Within GGA-PBEsol, TiNb2TaSi4 (space group Pmm2) is found to have a maximum first-shell Si–neighbour separation r_max of 2.953 Å.
Within revPBE, HfTiN₂ (space group P4/mmm, #123) (biaxial ε_∥ = +0.5%, (100) plane) is found to have a density of states within about 0.2 eV of the Fermi energy of 0.400 states/eV per atom and an average Fermi velocity of 7.529 10⁵ m/s.
Ni₂CuSn (space group F4̄3m, #216) was studied in GGA-PBEsol, where its atomic volume equals 12.9 A^3/atom. Measurements on Ni2CuSn (Fm-3m) find a volume of 13.05 Å³/atom (diffraction).
magnesium chloride (space group P4₂/mnm, #136) was studied in r²SCAN, where its minimum optical phonon frequency ω_min at the Γ point (imaginary modes negative) equals 18.30 1/cm and its average high-frequency dielectric constant equals 2.862.
Al₅InN₄As₂ (space group Cm, #8) (uniaxial [001] strain of +2.4%, laterally clamped) was studied in PET-MAD-S 1.6 (machine-learned potential), where its strain-induced change in total energy equals 5.541 meV/atom and its uniaxial tensile stress (negative in compression) equals 4.971 GPa.
Within PBE+D3, cubic cesium calcium chloride is found to have a bulk modulus K of 28 GPa. Experimentally, CsCaCl3 (Pm-3m) has a bulk modulus of 25.3 GPa (cubic perovskite, 290 K, high-pressure neutron powder diffraction).
Within GGA-PBE, Cr₄HfVC₄ (space group C2/m, #12) is found to have an E_f of -0.23 eV atom⁻¹.
antiperovskite tetracobalt nitride was studied in GGA-PBE, where its net magnetization equals 1.27 μB per atom.
Fe₂RhCo (space group P4/mmm, #123) was studied in r²SCAN, where its density of states within about 0.2 eV of the Fermi energy equals 0.467 states/eV per atom, its average Fermi velocity equals 4.231 10⁵ m/s, its spin polarization ratio near the Fermi energy equals -48.59 % and its largest local spin magnetic moment μ_spin equals 3.336 μB.
Within LDA, TaMoS₃Se (space group P3m1, #156) is found to have an atomic volume of 18.3 A^3/atom.
TiSnNbSe₆ (space group Cm, #8) was studied in PBE+D3(BJ), where its atomic volume equals 22.5 A^3/atom.
NaYIr₅Ag₅ (space group Cmm2, #35) was studied in PET-MAD-S 1.6 (machine-learned potential), where its E_f equals 0.15 eV atom⁻¹.
Ta₂NbCo₉ (space group P3̄m1, #164) (uniaxially strained by +3% along [112̄0]) was studied in r²SCAN, where its atomic volume equals 11.9 A^3/atom.
Within rigid-ion Morse (force field), SnSiO₄ (space group Pnc2, #30) (remark: without LO-TO splitting) is found to have a highest optical phonon frequency at Γ of 957 1/cm.
SnGeSe₄ (space group P3̄m1, #164) was studied in PBE+D3(BJ), where its minimum optical phonon frequency ω_min at the Γ point (imaginary modes negative) equals 32.31 1/cm.
Within LDA, Fe₂MnPt₃Ni₂ (space group Cmmm, #65) is found to have a density of states within about 0.2 eV of the Fermi energy of 1.002 states/eV per atom, a spin polarization ratio near the Fermi energy of -22.41 % and a largest local spin magnetic moment μ_spin of 2.998 μB.
Within r²SCAN+D3(BJ), a sheet of In6Se5S (-1% uniaxial strain along a shortest lattice vector) is found to have a VBM depth below vacuum of 6.33 eV.
Within GFN1-xTB (tight binding), GeSi₄C₅ (space group R3m, #160) (biaxial ε_∥ = -1.5%, (0001) plane) is found to have an average electron effective mass of 0.48 mₑ.
Within LDA, Hg₄SSe₂Te (space group P3m1, #156) is found to have an atomic volume of 28.8 A^3/atom.
Ca₂ZrSnO₆ (space group P4/mmm, #123) (under 7.5 GPa) was studied in GGA-PBE, where its relative change in volume ΔV/V_0 equals -4.344 %.
Within MACE-MPA-0 (machine-learned potential), CuAu-type NiPt is found to have an E − E(P2) of -35.91 meV/atom.
Ir₂Cu (space group P4/mmm, #123) was studied in PET-OMat-S (machine-learned potential), where its elastic stiffness coefficient c44 equals 147.6 GPa.
Within GGA-PBEsol, Ag₂InGaO₄ (space group P2/m, #10) is found to have a calculated minimum direct band gap of 0.416 eV.
Within GFN1-xTB (tight binding), titanium dioxide(B) (space group C2/m, #12) (uniaxial [010] strain of +1.5%, laterally clamped) (remark: doubtful) is found to have an orientationally averaged effective hole mass (harmonic average) of 4.721 mₑ. In experiments on unstrained TiO2 (anatase, I41/amd), the hole mass is 0.8 m_e.